hexagonal Fe$_{2}$O$_{9}$Se$_{3}$ (P6$_{3}$/m, No. 176); vdW-DF-cx; formation energy per atom -0.95 eV atom⁻¹; vs observed: Fe2O9Se3 (phase not stated): formation enthalpy = -1706.2 kJ/mol (298 K)
cubic BaO$_{3}$Zr (Pm$\bar{3}$m, No. 221); RPBE; cell parameter a 4.261 Å; vs observed: a = 4.193 Å (cubic perovskite)
monoclinic NaO$_{4}$V$_{2}$ (C2/c, No. 15); RPBE; average volume per atom 12.4 A^3/atom; vs observed: volume = 11.58 Å³/atom (293 K, diffraction)
orthorhombic IIn (Cmcm, No. 63); PBE; average volume per atom 39.2 A^3/atom; vs observed: volume = 37.20 Å³/atom (diffraction)